| crystal | space group | experimental value | functional | remark | result |
|---|---|---|---|---|---|
| Sr3Ga2Al2 intermetallic | No. 71 | - | r2SCAN | - | computed band gap 0.0 eV |
| VCsP2S7 | No. 5 | volume = 24.78 Å³/atom (293 K, diffraction) | PBE | - | volume 28 Å³ per atom |
| sodium zirconium antimonide NaZrSb | No. 129 | - | r2SCAN | - | energy of formation -0.6 eV per atom |
| PbBr2 (lead(II) bromide) | No. 129 | PbBr2 (Pnma): volume = 30.34 Å³/atom (diffraction) | r²SCAN+rVV10 | - | volume 30 Å³ per atom |
| cesium manganese palladium chloride CsMnPdCl5 | No. 74 | - | PBE | - | net moment 0.0 μB per atom |
| VI3 (vanadium triiodide) | No. 63 | VI3 (R-3): saturation moment per atom = 0.3 μB (magnetization) | r²SCAN+rVV10 | - | net moment 0.0 μB per atom |
| TiHCl2 | No. 15 | - | r²SCAN+U+rVV10 | - | spin polarisation of a current along its best direction 0.0 %; largest altermagnetic splitting 0.00 eV; mean altermagnetic splitting 0.000 eV |
| radium barium cobalt oxide Ra3BaCo4O12 | No. 25 | - | r2SCAN | - | energy of formation -2.0 eV per atom |
| chalcopyrite copper gallium selenide | - | - | a Pourbaix diagram (r²SCAN, with tabulated energies of ions and oxides) | - | largest share of its atoms other than O and H that dissolve or leave as gas at pH 1 from −0.7 to 0.7 V 100 %; volume of the solids with oxygen that it turns into where it is least stable at pH 1 from −0.7 to 0.7 V, over its own 0.0; largest driving force to decompose in water at pH 1 from −0.7 to 0.7 V 0.70 eV per atom |
| Mg2Cd3Te5 | R3m | Cd0.6Mg0.4Te (alloy, F-43m): band gap = 2.35 eV (film, 5 K) | r2SCAN | - | computed band gap 1.6 eV |
| thallium thulium bismuth telluride Tl5Tm2Bi3Te10 | No. 10 | - | r²SCAN+rVV10 | 4f moments left out | net moment 0.0 μB per atom |
| CrOF | No. 109 | - | HSE06 | - | computed band gap 4.5 eV |
| potassium nickel arsenide K2NiAs2 | No. 63 | volume = 26.32 Å³/atom (diffraction) | r2SCAN | - | volume 26 Å³ per atom |
| lanthanum selenide La8Se7 | No. 225 | - | r2SCAN | - | energy of formation -2.1 eV per atom |
| magnesium palladium arsenide Mg4Pd7As6 | No. 229 | - | PBE | - | net moment 0.0 μB per atom |
| NaV2HSe2 | C2/m | - | r²SCAN+rVV10 | - | largest atomic moment 1.64 μB; magnetisation 0.00 T; lead of parallel spins over the best other order -415 meV per magnetic atom |